Calculated properties

Within HSE06@PBE, a (0 1 0)-oriented monoclinic BaSeS surface [Cc] (7.4 Å slab) is found to have a CBM depth below vacuum of 2.43 eV.
The (100) surface of Al3As2Sb [Imm2] (8.3 Å film) was studied in HSE06, where its CBM depth below vacuum equals 3.97 eV.
a (11-20)-oriented trigonal MgZnSSe surface [P3m1] (4.0 Å slab) was studied in PBE, where its CBM depth below vacuum equals 3.27 eV.
A neutral vacant N site (Va$_{N}$) in a sheet of AlN (32-site supercell) was studied in PBEsol, where its CBM depth below vacuum equals 2.72 eV.
Within LDA, a (1 1 0)-oriented rock salt PbTe surface [Fm-3m] (11.4 Å slab) is found to have a CBM depth below vacuum of 4.56 eV. In the lab, PbTe (Fm-3m) shows an electron affinity of 4.6 eV (photoemission).
The (10-10) surface of w-BN [P63mc] (8.8 Å film) was studied in PBE, where its CBM depth below vacuum equals 2.59 eV. In the lab, BN (cubic, F-43m) shows an electron affinity of -0.3 eV.
The (11-20) surface of AlBN2 [P3m1] (5.7 Å film) was studied in PBE0@PBE, where its CBM depth below vacuum equals 2.06 eV.
a (1 0 0)-oriented monoclinic CsRbGa$_2$S$_4$ surface [C2] (10.6 Å slab) was studied in PBE, where its CBM depth below vacuum equals 2.61 eV.
Within HSE06@PBE, the (010) surface of monoclinic HfO2 [P21/c] (10.4 Å film) is found to have a CBM depth below vacuum of 1.58 eV. As measured, HfO2 (phase not stated) has an electron affinity of 2.5 eV.
Within r2SCAN, a sheet of ZrSeS2 (remark: doubtful) is found to have a CBM depth below vacuum of 4.74 eV.
The (010) surface of In2AlPAs2 [Cm] (8.4 Å film) was studied in r2SCAN, where its CBM depth below vacuum equals 3.85 eV.
The (010) surface of Ba2LaNbO6 [C2/m] (9.2 Å film) was studied in PBE, where its CBM depth below vacuum equals 2.92 eV.
Within PBE+D3(BJ), a (11-20)-oriented trigonal CaAl$_2$PbSi surface [P3m1] (4.3 Å slab) is found to have a CBM depth below vacuum of 3.51 eV.
A two-dimensional crystal of rhombohedral InGaSSe [R3m] (N = 3 layers) was studied in optB86b-vdW, where its CBM depth below vacuum equals 4.91 eV.
a (0001)-oriented quartz-type GeO$_2$ surface (9.5 Å slab) was studied in RPBE, where its CBM depth below vacuum equals 4.29 eV.
a (11-20)-oriented rhombohedral ordered Ga$_{0.5}$Al$_{0.5}$P surface [R3m] (3.9 Å slab) was studied in RPBE, where its CBM depth below vacuum equals 3.65 eV.